Simulation summary

| formula | space group | system | method | remark | result | measured |
|---|---|---|---|---|---|---|
| SrH4O2Cl2 | C2/m | - | GGA-PBEsol | - | ⟨ε_∞⟩ 2.365; mean long-wavelength refractive index 1.538 | SrH4O2Cl2 (C2/c): refractive index = 1.594 (at 589 nm) |
| AlBAs₂ | P4̄m2, No. 115 | +0.75% biaxial strain in the (001) plane | r²SCAN+D3(BJ) | - | volume 18 Å³/atom | - |
| calcium tin oxide | Imma, No. 74 | - | r²SCAN | - | energy relative to the R3̄ phase 15.52 meV per atom | - |
| h-boron nitride | - | +3.6% shear strain between [11-20] and [0001] | HSE12s | - | calculated band gap 5.7 eV | unstrained BN (h-BN, P63/mmc): band gap = 5.9 eV (approximate) |
| Sn₂CN₄ | Aea2, No. 41 | +1.2% uniaxial strain along [001] | GGA-PBEsol | - | volume 19 Å³/atom | - |
| PtAu₇ | Fm3̄m, No. 225 | - | LDA+SOC | doubtful: it includes the strain energy of another functional's geometry | formation enthalpy 0.0 eV/atom | - |
| Cu4SnSiS6 | Cm | - | r²SCAN+D3(BJ) | - | calculated min. direct gap 0.661 eV | Cu2Sn0.5Si0.5S3 (alloy, Cc): band gap = 1.4 eV |
| Bi₃Sb₂S | P3̄m1, No. 164 | - | BEEF-vdW | - | calculated band gap 0.0 eV | - |
| Al₂Ca₃Te₆ | R3, No. 146 | - | HSE12s | - | calculated band gap 1.4 eV | - |
| BeK₄As₂ | R3̄m, No. 166 | - | r²SCAN | - | lowest optical phonon frequency at Γ (imaginary shown as negative) 40.19 cm-1; ⟨ε_∞⟩ 4.200; mean long-wavelength refractive index 2.049 | - |
| VNb₄C₂N₃ | P6̄m2, No. 187 | - | HSE | - | calculated band gap 0.0 eV | - |
| NbTaHfC₂ | Imm2, No. 44 | +1% biaxial strain in the (001) plane | r²SCAN | - | lattice parameter along the a axis 3.249 Å; lattice parameter b 4.396 Å; c lattice constant 9.779 Å; mass per unit volume 11.33 g/cc; average nearest-neighbor distance 2.204 Å; distance from tantalum to the closest atom in its first coordination shell 2.175 Å | - |
| Pt3SSe2Te3 | P3m1 | - | rev-vdW-DF2 | - | volume 23 Å³/atom | - |
| ordered Ga₁.₅Al₀.₅NP | Cm, No. 8 | +0.75% uniaxial strain along [010] | r²SCAN | - | strain-induced change in total energy 0.544 meV per atom; applied uniaxial stress (σ > 0 for tension) 1.516 GPa | - |
| ordered InAl₀.₅Ga₀.₅NSb | Pm, No. 6 | - | GGA-PBEsol | without LO-TO splitting | top zone-centre optical mode 821 cm-1 | - |
| VGe2 | I4/mmm | - | HSE | without LO-TO splitting | top zone-centre optical mode 258 cm-1 | - |
| GaY₂ | I4/mmm, No. 139 | - | r²SCAN | - | electronic DOS in a window of about ±0.2 eV centered on the Fermi energy 0.785 states/eV per atom; mean Fermi velocity ⟨v_F⟩ 3.220 10⁵ m/s; orientationally averaged unscreened plasma frequency 3.352 eV; ab-plane unscreened plasma frequency 3.793 eV; ω_p ∥ c 2.221 eV; mean ρ_0 × λ over crystal directions 18.86 10⁻¹⁶ Ω m² | - |
| foordite tin niobate | - | -2.4% uniaxial strain along [100] | GGA-PBEsol | - | volume 13 Å³/atom | unstrained SnNb2O6 (C2/c): volume = 12.87 Å³/atom (diffraction) |
| AuPdSc₂ | P4/mmm, No. 123 | - | r²SCAN | - | ρλ perpendicular to the c-axis 8.719 10⁻¹⁶ Ω m²; product of resistivity and electron mean free path along the c direction 8.248 10⁻¹⁶ Ω m² | - |
| La₃Se₂SF₃ | R32, No. 155 | - | r²SCAN | - | mass per unit volume 5.853 g/cc; average nearest-neighbor distance 2.655 Å; lattice parameter along the a axis 7.239 Å; c lattice constant 12.45 Å; mean bond length between the La site and its 3 nearest neighbours 2.413 Å | - |
| Sn₃SrTe₃Se | Amm2, No. 38 | - | r²SCAN | - | volume 33 Å³/atom | - |
| ordered SnS₀.₂₅Te₀.₇₅ | R3̄m, No. 166 | +2% uniaxial strain along [11-20] | r²SCAN | without LO-TO splitting | top zone-centre optical mode 180 cm-1 | - |
| Cu₂LiGe | Fm3̄m, No. 225 | - | GGA-PBEsol | - | bulk modulus B_0 104 GPa | - |
| Ge6SiC | P3m1 | -0.75% biaxial strain in the (0001) plane | HSE | - | electronic DOS in a window of about ±0.2 eV centered on the Fermi energy 0.060 states/eV per atom; strain-induced change in total energy 1.394 meV per atom; half-trace of the in-plane stress tensor (compression negative) -1.547 GPa | - |
| PbMg₂SiAs₄ | I4̄, No. 82 | - | PET-OMat-S (machine-learned potential) | - | volume 27 Å³/atom | - |
| PbCdAg₂Se₂Te₂ | Fmm2, No. 42 | - | PET-OMAD-S (machine-learned potential) | without LO-TO splitting | top zone-centre optical mode 167 cm-1 | - |
| Y₃O | R3̄c, No. 167 | - | OFR2 | - | electronic DOS in a window of about ±0.2 eV centered on the Fermi energy 1.050 states/eV per atom | - |
| ordered Ba₀.₅Sr₀.₅ZnOS | P3m1, No. 156 | - | GGA-PBEsol | - | elastic-constant Debye temperature T_D 302.9 K | - |
| Zn₂GeTe₄ | I4̄2m, No. 121 | -1.5% uniaxial strain along [100] | HSE | - | calculated band gap 1.3 eV | - |
| Ni₂PdCoN | P4/mmm, No. 123 | - | AM05 | not the ground state | calculated band gap 0.0 eV | - |
| ZnHgMgSe₃ | P3m1, No. 156 | -1% biaxial strain in the (11-20) plane | r²SCAN | - | volume 26 Å³/atom | - |
| TaMoS₂Se₂ | P6̄m2, No. 187 | - | rVV10 | - | lowest optical phonon frequency at Γ (imaginary shown as negative) 20.70 cm-1 | - |